* full-Heusler Co2VGa: AM05 cell volume per atom 11.3 Å³ per atom; vs measured: volume = 12.08 Å³/atom (diffraction)
* NiCoTe6 [R-3]: DFT-r2SCAN stiffness coefficient c44 14.6 GPa
* NiPd6Cu [C2/m]: r2SCAN with spin–orbit coupling Ni orbital moment for magnetization along [1 0 0.59] 0.089 μ_B, Cu orbital moment for magnetization along [1 0 0.59] 0.002 μ_B, Ni orbital moment for magnetization along [−0.10 0 1] 0.078 μ_B, Cu orbital moment for magnetization along [−0.10 0 1] 0.003 μ_B
* BaCa4Au4 [#86]: DFT-r2SCAN Au-site Vzz -19.2 ×10²¹ V/m², electric field gradient asymmetry η at the gold nucleus 0.37, unsigned quadrupole coupling constant (QCC) of Au 254 MHz, Au NQR frequency ν_NQR (highest line) 130 MHz